DFT results

## YRhSn [P-62m]
r²SCAN results
remark: metallic, and in good metals electrons carry most of the heat
electronic thermal conductivity at room temperature from the Wiedemann–Franz law (PBEsol+SOC): 11 W/(m·K)
Pugh's ratio B/G: 2.63
speed of longitudinal sound waves: 4.61 km/s
vt: 2.32 km/s
mean sound speed: 2.60 km/s
Debye characteristic temperature: 280 K
minimum lattice thermal conductivity κ_min: 0.68 W/(m·K)

## RhTa [No. 123]
r²SCAN results
remark: metallic, and in good metals electrons carry most of the heat
electronic contribution to the thermal conductivity (WF law, PBEsol, 300 K): 59 W/(m·K)
Pugh's ratio B/G: 2.91
speed of longitudinal sound waves: 4.98 km/s
vt: 2.42 km/s
mean sound speed: 2.72 km/s
Debye characteristic temperature: 324 K
minimum lattice thermal conductivity κ_min: 0.88 W/(m·K)

## L21 AlCo2Nb
r²SCAN results
remark: metallic, and in good metals electrons carry most of the heat
electronic contribution to the thermal conductivity (WF law, PBEsol, 300 K): 23 W/(m·K)
Pugh's ratio B/G: 1.81
speed of longitudinal sound waves: 6.80 km/s
vt: 3.83 km/s
mean sound speed: 4.27 km/s
Debye characteristic temperature: 539 K
minimum lattice thermal conductivity κ_min: 1.5 W/(m·K)

## GaIrLi2 [No. 216]
r²SCAN results
remark: metallic, and in good metals electrons carry most of the heat
electron thermal conductivity ke at room temperature (WF law): 110 W/(m·K)
Pugh's ratio B/G: 2.39
speed of longitudinal sound waves: 4.34 km/s
vt: 2.25 km/s
mean sound speed: 2.52 km/s
Debye characteristic temperature: 318 K
minimum lattice thermal conductivity κ_min: 0.88 W/(m·K)

## CuPt [No. 123]
r²SCAN results
remark: metallic, and in good metals electrons carry most of the heat
electron thermal conductivity ke at room temperature (WF law): 120 W/(m·K)
Pugh's ratio B/G: 3.34
speed of longitudinal sound waves: 4.34 km/s
vt: 2.01 km/s
mean sound speed: 2.26 km/s
Debye characteristic temperature: 283 K
minimum lattice thermal conductivity κ_min: 0.82 W/(m·K)
observed: CuPt (R-3m): Debye temperature 314 K (from the low-temperature heat capacity, on a sample with 50.44 at.% Pt)

## Ag7Pd [No. 225]
r²SCAN results
remark: metallic, and in good metals electrons carry most of the heat
electron thermal conductivity ke at room temperature (WF law): 330 W/(m·K)
Pugh's ratio B/G: 3.22
speed of longitudinal sound waves: 3.88 km/s
vt: 1.82 km/s
mean sound speed: 2.05 km/s
Debye characteristic temperature: 237 K
minimum lattice thermal conductivity κ_min: 0.63 W/(m·K)

## Ni2SbSn [No. 187]
r²SCAN results
remark: metallic, and in good metals electrons carry most of the heat
electron thermal conductivity ke at room temperature (WF law): 94 W/(m·K)
Pugh's ratio B/G: 2.15
speed of longitudinal sound waves: 4.87 km/s
vt: 2.61 km/s
mean sound speed: 2.92 km/s
Debye characteristic temperature: 338 K
minimum lattice thermal conductivity κ_min: 0.85 W/(m·K)

## CuTaTi [No. 129]
r²SCAN results
remark: metallic, and in good metals electrons carry most of the heat
electron thermal conductivity ke at room temperature (WF law): 27 W/(m·K)
Pugh's ratio B/G: 2.62
speed of longitudinal sound waves: 4.78 km/s
vt: 2.40 km/s
mean sound speed: 2.69 km/s
Debye characteristic temperature: 322 K
minimum lattice thermal conductivity κ_min: 0.86 W/(m·K)